germanium monotelluride (space group P6₃mc)
functional: r²SCAN+rVV10
shear modulus μ: 21 GPa
tensile modulus: 50 GPa
experiment: GeTe (R3m): shear modulus 20 GPa (resonant ultrasound spectroscopy at room temperature), Young's modulus 50.9 GPa (resonant ultrasound spectroscopy at room temperature)

BiCs₂Sb (space group P2₁)
functional: r²SCAN+rVV10
cell volume per atom: 48 Å^3/atom